Computed values

At the OFR2 level, ZrPd2Au (I4/mmm) (at 20 GPa) shows a volume of 15.1 A^3/atom.
According to PBEsol, TaNbW4Mo2 (No. 115) has a resistivity ρ at 300 K of 5.4 μΩ cm.
According to r²SCAN, In2B3As2Sb3 (No. 160) (remark: without LO-TO splitting) has a highest-frequency Γ mode without LO–TO splitting of 646 cm^-1.
At the PBEsol level, ZrNb2Si2 (No. 127) shows a volume of 16.3 A^3/atom.
At the PBEsol level, In3AlN2As2 (Cm) (on the lattice of Ga3AlN2As2) shows a mean nearest-neighbour (NN) spacing of 2.159 Å and an average first-shell bond length around the In site of 2.263 Å.
At the SevenNet-0+D3(BJ) (machine-learned potential) level, ordered InSe0.75S0.25 (No. 6) shows a bulk modulus of 34 GPa.
According to PBEsol, W2GaC (No. 194) has a minimum optical phonon frequency ω_min at the Γ point (imaginary modes negative) of 59.71 cm^-1.
According to LDA, Co8Al3C (No. 89) has a net magnetization of 0.61 Bohr magnetons per atom.
According to PBEsol, KAgGeCl6 (F-43m) (remark: doubtful) has a direction-averaged hole mass mh (harmonic mean) of 1.332 m0.
At the DD-PBE0 level, FrAu3S2 (No. 12) shows a calculated VBM–CBM gap of 2.85 eV.
At the r²SCAN level, ordered Ba0.5Sr0.5C2 (No. 2) shows an enthalpy of formation of -0.19 eV/atom.
At the SCAN level, TaNi (P4/nmm) shows a mean density of states in a window of roughly ±0.2 eV centred on EF of 0.502 states/eV per atom and a mean magnitude of the group velocity on the Fermi surface of 4.681 10⁵ m/s.
According to PBEsol, Cd2Sn2P3Sb (C2) (+1.5% biaxial strain in the (010) plane) (remark: without LO-TO splitting) has a highest-frequency Γ mode without LO–TO splitting of 316 cm^-1.
At the PBEsol level, In4PAs2Sb (No. 160) shows a minimum optical phonon frequency ω_min at the Γ point (imaginary modes negative) of 29.44 cm^-1, a mean κ_lat (T = 300 K) of 10.06 W/(m·K), a phonon thermal conductivity κph in the plane normal to c at 300 K of 11.14 W/(m·K) and a lattice thermal conductivity (κxx + κyy + κzz)/3 at 300 K with one isotope per element of 10.09 W/(m·K).
At the r²SCAN level, ordered SnSe0.5S1.5 (No. 166) ((0001) in-plane biaxial strain of +2.4%) (remark: doubtful) shows a low-frequency dielectric constant of 13.7.
At the r2SCAN+rVV10 level, GaSiTe (No. 12) shows a highest Γ-point phonon frequency of the simulation cell of 463.8 cm^-1.
At the PBEsol level, Ga2AlIn2N5 (R3m) (remark: without LO-TO splitting) shows a highest-frequency Γ mode without LO–TO splitting of 775 cm^-1.
According to SOGGA, LaCoSi (No. 129) has a calculated VBM–CBM gap of 0.00 eV.
At the r²SCAN level, Ge2Si2C (No. 160) (biaxially strained by +2.4% in the (0001) plane, cell otherwise fixed) (remark: without LO-TO splitting) shows a highest-frequency Γ mode without LO–TO splitting of 777 cm^-1.
According to r2SCAN+rVV10, RhCo4 (No. 166) has a net magnetization of 1.64 Bohr magnetons per atom.
According to DD-r2SCANH, PtSnS (No. 29) has a calculated VBM–CBM gap of 0.99 eV.
According to r²SCAN, PbCdSnS3 (No. 156) ((0001) in-plane biaxial strain of -1.5%) has a calculated Eg^dir of 0.788 eV.
According to r²SCAN, K2PtF6 (Fm-3m) has a volume of 15.5 A^3/atom. When K2PtF6 (P-3m1) is measured, the volume is 14.81 Å³/atom (diffraction).
According to GFN1-xTB (tight binding), ordered Sn0.125Si0.875 (No. 115) ((001) in-plane biaxial strain of -0.5%) has a volume of 22.9 A^3/atom.